Simulation summary

compound; symmetry; system; functional; remark; result; measured
orthorhombic Ni3Co3Ga2; Pmmm; under biaxial strain of +1.2% in the (001) plane; DFT (PBEsol); -; net spin moment 0.61 μB per atom; -
rhombohedral Rb2KCu3As2; R-3m; -; HSE12; -; computed band gap 2.33 eV; -
HfZr2TiN4; Pmm2; -; r2SCAN meta-GGA; -; "density of states within about 0.4 eV of the Fermi energy 0.354 states/eV per atom; energy relative to the ordered Pmmm structure -9.833 meV per atom"; -
hexagonal TiMnIr6; P-6m2; -; DFT-LDA; -; net spin moment 0.11 μB per atom; -
orthorhombic Mn3Co3Ni2; Immm; under biaxial strain of +1% in the (100) plane; PET-OMat-S (machine-learned potential); -; "strain-induced change in total energy 0.982 meV per atom; direction-averaged in-plane stress σ_ip (positive for tension) 1.395 GPa"; -
trigonal IrCo4Ag; P3m1; -; r2SCAN meta-GGA; -; E_f 0.17 eV atom⁻¹; -
monoclinic Ti6C3S2; C2/m; under biaxial strain of -1% in the (100) plane; r2SCAN meta-GGA; -; volume per atom 13.0 Å3/atom; -
CrFe5Al2; I4/mmm; -1.2% uniaxial strain along [001]; MS1; -; net spin moment 0.55 μB per atom; -
Cu2CdSiSe4; I-42m; -; r2SCAN meta-GGA; -; E_f -0.47 eV atom⁻¹; -
rhombohedral NbCu4; R-3m; -; DFT (PBEsol); -; density of states within about 0.2 eV of the Fermi energy 0.444 states/eV per atom; -
tetragonal SrPtGe3; I4mm; -; DFT (PBEsol); -; density of states within about 0.2 eV of the Fermi energy 0.323 states/eV per atom; -
monoclinic elemental silicon (Si); C2/m; under biaxial strain of +3.6% in the (010) plane; DFT (PBEsol); -; "hole eff. mass (directional harmonic avg.) 0.264 m0; strain-induced change in total energy 30.57 meV per atom; direction-averaged in-plane stress σ_ip (positive for tension) 6.255 GPa"; unstrained Si (Fd-3m): hole mass = 0.537 m_e
orthorhombic Na2Ge4O9; Pca2_1; -; DFT (PBEsol); -; "hole eff. mass (directional harmonic avg.) 2.836 m0; Hill-averaged shear modulus G_H 30.51 GPa; VRH Young's modulus 79.95 GPa; Poisson's ratio from the Hill-averaged bulk and shear moduli 0.310; longitudinal wave speed c_L in a polycrystal 5.058 km s⁻¹"; -
Ba2Pd3O5; Cmmm; at 5 GPa; r2SCAN meta-GGA; -; "cell parameter a 4.057 Å; unit-cell edge length b 20.51 Å; c-axis length 3.653 Å; theoretical density 7.364 g/cm³; mean distance to the closest neighbouring atom 2.156 Å; shortest bond length from O to its first coordination sphere 2.005 Å"; -
rhombohedral Rb3KIn4Bi4H4; R3m; -; DFT (PBEsol); -; volume per atom 30.7 Å3/atom; -
orthorhombic PdGe2; Cmce; -; PET-OMat-S (machine-learned potential); -; E_f -0.23 eV atom⁻¹; -
COS; R3m; -; PBEsol+D3(BJ); -; "Hill-averaged shear modulus G_H 3.79 GPa; VRH Young's modulus 9.59 GPa; c11 10.33 GPa; c12 4.58 GPa; c13 0.52 GPa"; -
trigonal In4N2PAs; P3m1; -; DFT (PBEsol); -; E_f 0.09 eV atom⁻¹; -
cubic CrCo2Sn; Fm-3m; -; optB86b-vdW; doubtful: it includes the strain energy of another functional's geometry; E_f 0.04 eV atom⁻¹; -
In2CAt2; P-3m1; -; r2SCAN+D3(BJ); -; "cell parameter a 3.803 Å; c-axis length 10.50 Å; theoretical density 8.356 g/cm³; mean distance to the closest neighbouring atom 2.754 Å"; -
orthorhombic RuCoPtPd; Pmmm; -; PET-OMat-S (machine-learned potential); -; "Hill-averaged shear modulus G_H 96.73 GPa; VRH Young's modulus 250.6 GPa; Poisson's ratio from the Hill-averaged bulk and shear moduli 0.295; longitudinal wave speed c_L in a polycrystal 4.938 km s⁻¹; speed of sound (shear waves, polycrystal) 2.661 km s⁻¹; Debye temperature derived from elastic moduli 366.7 K"; -
BaZrO3; I4/mcm; +6.75% shear strain between [100] and [001]; r2SCAN meta-GGA; -; "strong-absorption onset (α = 10 μm⁻¹) 4.481 eV; optical reflectivity at a wavelength of 589 nm 13.74 %; optical constant n at 589 nm 2.178; extinction coefficient at 589 nm 0.000; optical constant n at 193 nm 2.682; extinction coefficient at 193 nm 1.087"; -
tetragonal Ba2PrRuO6; P4/mmm; -; HSE06 hybrid DFT; -; largest local spin magnetic moment μ_spin 1.499 μ_B; Ba2PrRuO6 (P21/c): ordered moment = 2.2 μB (powder, for Pr, 7 K, neutron diffraction)
rhombohedral ZnSc2SnO6; R3; -; MS-B86bl; -; hole eff. mass (directional harmonic avg.) 1.972 m0; -
hexagonal VAu3; P6_3/mmc; -; PBEsol+SOC; -; computed band gap 0.00 eV; -
monoclinic Al3B3N5As; Cm; -; r2SCAN+D3(BJ); -; mean As-site bond distance (CN = 3) 1.976 Å; -
rhombohedral Al3SbO7; R3m; -; GW (G0W0@HSE06); -; computed lowest direct band-gap energy E_dir 5.289 eV; -
TaSSe; -; free-standing 2D crystal, uniaxial ε = +3% along the shortest lattice translation; r2SCAN meta-GGA; without LO-TO splitting; ω_max(Γ) 361 cm⁻¹; -
Nb2Ru; P-3m1; -; PET-OMat-S (machine-learned potential); without LO-TO splitting; ω_max(Γ) 234 cm⁻¹; -
rhombohedral Sn2Ge5Te7; R-3m; uniaxial strain ε = +2% along [0001]; DFT (PBEsol); -; computed band gap 0.00 eV; -
orthorhombic CsTlAu2I4; I222; same cell size and shape as RbTlAu2I4; GAM; -; computed lowest direct band-gap energy E_dir 2.983 eV; -
rhombohedral CaRhCl6; R-3; -; SevenNet-l3i5 (machine-learned potential); -; E_f -1.18 eV atom⁻¹; -